{"compound": "Sn₄Zr₄CN", "space_group": "C2/m", "method": "PBEsol", "mean atomic volume [Å³/atom]": 18.9}
{"compound": "VAu3", "space_group": "Pm-3m", "method": "PBEsol", "mean atomic volume [Å³/atom]": 16.6}
{"compound": "Na2La2NCl5", "space_group": "I4/mmm", "method": "PET-OMat-S+D3(BJ) (machine-learned potential)", "mean atomic volume [Å³/atom]": 27.1}
{"compound": "Ta₂W₂Co", "space_group": "I4/mmm", "method": "LDA", "remark": "not the ground state; doubtful", "mean atomic volume [Å³/atom]": 15.1}
{"compound": "Mg2Sc6O", "space_group": "Fm-3m", "system": "-1.2% biaxial strain in the (001) plane", "method": "r2SCAN", "mean atomic volume [Å³/atom]": 20.6}
{"compound": "CdSnS", "space_group": "P2₁/m", "method": "PBEsol", "mean atomic volume [Å³/atom]": 24.5}
{"compound": "Ti5Pt3", "space_group": "P4/mmm", "method": "MACE-MPA-0 (machine-learned potential)", "remark": "doubtful: it relaxed to a cell whose proportions differ from the given one's by over 8%", "mean atomic volume [Å³/atom]": 16.0}
{"compound": "elemental rhodium (Rh)", "system": "uniaxial strain ∥ [111]: -1.2%", "measured": "unstrained Rh (Fm-3m): volume 13.75 Å³/atom (diffraction)", "method": "LDA", "mean atomic volume [Å³/atom]": 13.1}